First-principles data

| Compound | Symmetry | Case | experiment | Functional | Remark | Net magnetic moment [μB per atom] |
|---|---|---|---|---|---|---|
| ZrIrCoAl | F-43m | - | - | rev-vdW-DF2 | - | 0.25 |
| TiPtFeAl | I-4m2 | - | - | vdW-DF-cx | - | 0.25 |
| MoN2F4 | P-1 | under uniaxial strain of +0.8% in the [100] direction | - | rVV10 | - | 0.29 |
| In2MnHgF6 | Fm-3m | - | - | GGA-PBEsol | - | 0.30 |
| YCo4Ga | F-43m | -3% [001] uniaxial strain, lateral dimensions fixed | unstrained YCo4Ga (alloy, P6/mmm): saturation moment per atom 0.7167 μB (4 K, magnetisation to 9 T) | r²SCAN | - | 1.04 |
| TiCrIr6 | P4/mmm | - | - | rMS-RPBEl | - | 0.13 |
| Hf2TiVN | P4/mmm | with the lattice vectors of Hf2TiTaN | - | rev-vdW-DF2 | - | 0.00 |
| Hf2CrMn3 | R-3m | - | - | LDA | doubtful | 0.40 |
| TaCoIrAl | Pmmm | with the lattice vectors of TaRuIrAl | - | r²SCAN | - | 0.38 |
| Fe3Zn | Cmmm | - | - | GGA-PBEsol | doubtful | 0.66 |
| Ba2LaRuO6 | R-3 | - | - | PBE0 | not the ground state | 0.30 |
| B2 MnPd | Pm-3m | -2% biaxial strain in the (110) plane | - | GGA-PBEsol | not the ground state | 2.18 |